| Compound | Space group | Case | Method | Remark | Result | experiment |
|---|---|---|---|---|---|---|
| CsBiTe2 | P-3m1 | - | r2SCAN+rVV10 | - | shear modulus 15 GPa; Young's modulus 38 GPa | - |
| ZrNiSb | Pnma | elements: metals | DFT (r2SCAN) | - | energy of the cheapest swap of two unlike atoms 2.77 eV | - |
| InGaS2 | Pmn21 | - | DD-r2SCANH with spin-orbit coupling | - | excess of the least direct gap over the band gap by DD-r2SCANH 0.03 eV | - |
| Sc2W5B7(151) | Cmcm | - | DFT (r2SCAN) | - | work function 4.42 eV | - |
| HfTi3N4 | Cmmm | - | DFT (r2SCAN) | 100% if the elements aren't told apart | share of the equilibrium shape on its main form of face 67 % | - |
| ReN2H | P63mc | - | r2SCAN+rVV10 | - | shear modulus 71 GPa; Young's modulus 189 GPa | - |
| Cs2TeSe3 | P21/c | - | r2SCAN+rVV10 | - | density 4.38 g/cm³; energy above competing phases 11 meV/atom; cohesive energy 2.91 eV/atom | - |
| CsGaSe2 | C2/c | - | DFT (r2SCAN) | - | shear modulus 7 GPa; Young's modulus 18 GPa | - |
| NaCaMgPd13Si2 | P4mm | - | a learned potential, on a structure that the potential relaxed and DFT didn't | - | volume by a learned potential, on a structure that it relaxed and DFT didn't 15.42 Å³ per atom; formation energy by a learned potential, on a structure that it relaxed and DFT didn't -0.474 eV per atom; energy above rivals by a learned potential, on a structure that it relaxed and DFT didn't 67 meV per atom | - |
| Sc3Zr4N8 | C2/m | - | DFT (r2SCAN) | - | net magnetic moment 0.00 μB/atom | - |
| AcIr2Si2 | P21/c | (013) surface | DFT (r2SCAN) | - | surface energy 1.52 J/m2 | - |
| ErCuZn2O4(10-10) | P-3m1 | - | DFT (r2SCAN) | - | surface energy 0.97 J/m2 | - |
| RbLi2Sc3O6 | P-3m1 | gap: HSE06 | the Bethe-Salpeter equation (on r2SCAN's bands) | - | binding energy of the lowest singlet exciton by the Bethe-Salpeter equation 0.780 eV; height of the first bright exciton above the lowest singlet 0.000 meV; separation of the lowest singlet from the first that isn't dark 0.000 meV; total oscillator strength of the first bright exciton 1.16 per nm³; best-polarised oscillator strength of the first bright exciton 1.7 per nm³; height of the lowest singlet exciton above the lowest triplet 147.8 meV | - |
| Ti4WN5 | I4/m | - | DFT (r2SCAN) | - | theoretical band gap 0.00 eV | - |
| GdBeAlO4 | Pnma | - | hybrid DFT (HSE06) | - | theoretical least direct gap 6.36 eV | - |
| SrSiN2 | P21/c | - | hybrid DFT (HSE06) | - | theoretical band gap 4.07 eV | band gap = 4.2 eV (powder, diffuse reflectance) |